Simulation summary

We ran DFT-HSE06 on spinel MgCr2O4 and found that its ω_max(Γ) in HSE06 without LO-TO splitting is 693 cm⁻¹, its maximum IR mode intensity calculated with HSE06 is 2799 km/mol per formula unit, its HSE06 total integrated infrared absorption intensity per unit volume is 64.24 km/mol per Å³, its HSE06 IR intensity ratio I_max/ΣI is 60 % and its HSE06 frequency of the most intense IR mode is 474 cm⁻¹. Measurements on it find a highest zone-centre phonon of 684 cm⁻¹ (single crystal, Raman). We ran perturbation theory (r2SCAN) on MgIn2N2 (space group R-3m) and found that its electronic dielectric constant supplied to AMSET is 9.0.